DFT results

1. KGa6 in Pm-3m, no. 221: hybrid DFT (HSE06) enthalpy of formation 0.0 eV/atom
2. RbSO4F in P-1, no. 2: DFT (r2SCAN) (remark: doubtful) directional harmonic mean hole mass ⟨1/mh*⟩⁻¹ 7.130 m_0
3. β1-Cu3Al, -0.75% biaxial strain in the (110) plane: r2SCAN+D3(BJ) electronic DOS in a window of about ±0.2 eV centered on the Fermi energy 0.252 states/eV per atom, mean Fermi speed 12.31 10⁵ m/s
4. TiSn2S4Se2 in C2/m, no. 12: rev-vdW-DF2 average volume per atom 23 Å^3/atom
5. In3Al2As2Sb3 in R3m, no. 160, -1% biaxial strain in the (0001) plane: r2SCANh computed energy band gap 0.3 eV
6. PuAl2 in Fd-3m: rev-vdW-DF2 (remark: not the ground state; doubtful: it includes the strain energy of another functional's geometry) enthalpy of formation -0.4 eV/atom [experiment: formation enthalpy -141.9 kJ/mol]
7. Ba2SrIn2As4 in C2/m, no. 12, +0.8% biaxial strain in the (001) plane: hybrid DFT (HSE06) computed energy band gap 0.7 eV
8. Cs2HI in P4/mbm, no. 127: DFT (r2SCAN) directional harmonic mean hole mass ⟨1/mh*⟩⁻¹ 3.206 m_0
9. C2N4O4S3 in C2/c, no. 15, at 3 GPa: PET-OMAD-S+D3(BJ) (machine-learned potential) lowest optical phonon frequency at Γ (imaginary shown as negative) 58.96 cm-1
10. ZrMoSe2Te2 in P-3m1, no. 164: r2SCAN+rVV10 theoretical density 6.522 g/cc, average nearest-neighbor distance 2.684 angstrom, cell parameter a 3.671 angstrom, c-axis lattice parameter 26.19 angstrom, average distance from the Mo site to its 6 nearest neighbors 2.676 angstrom
11. C14H14N4O4 in P-1, no. 2: HSEsol computed minimum direct energy gap 3.151 eV
12. Sc2FeAlC in P4/mmm, at 6 GPa: DFT (r2SCAN) electronic DOS in a window of about ±0.2 eV centered on the Fermi energy 0.471 states/eV per atom
13. ZrIrSi in Pnma, no. 62: DFT-PBEsol electronic DOS in a window of about ±0.4 eV centered on the Fermi energy 0.531 states/eV per atom, isotropic shear modulus μ (Hill approximation) 119.2 GPa, polycrystalline Young's modulus (Hill) 302.5 GPa, νH 0.269, longitudinal wave velocity of the polycrystalline aggregate 5.875 km/s, isotropic aggregate VS 3.302 km/s
14. MgBi2O6 in C2/m, no. 12: hybrid DFT (HSE06) computed minimum direct energy gap 1.290 eV, median optical transition energy E_med 6.054 eV [experiment: MgBi2O6 (trirutile, P42/mnm): band gap 1.66 eV (powder, UV-Vis diffuse reflectance)]
15. zirconium monosulfide in P6_3/mmc, no. 194: GFN1-xTB (tight binding) (remark: doubtful: it relaxed to a cell whose proportions differ from the given one's by over 8%) electronic DOS in a window of about ±0.2 eV centered on the Fermi energy 4.208 states/eV per atom, mean Fermi speed 0.639 10⁵ m/s, isotropic shear modulus μ (Hill approximation) 15.84 GPa, polycrystalline Young's modulus (Hill) 43.14 GPa, E − E(P4/nmm) -27.47 meV atom⁻¹, νH 0.362
16. Ti2Ru2CoCuAl2 in P-4m2, P-4m2 order with 100% unlike pairs: BLYP electronic DOS in a window of about ±0.4 eV centered on the Fermi energy 0.587 states/eV per atom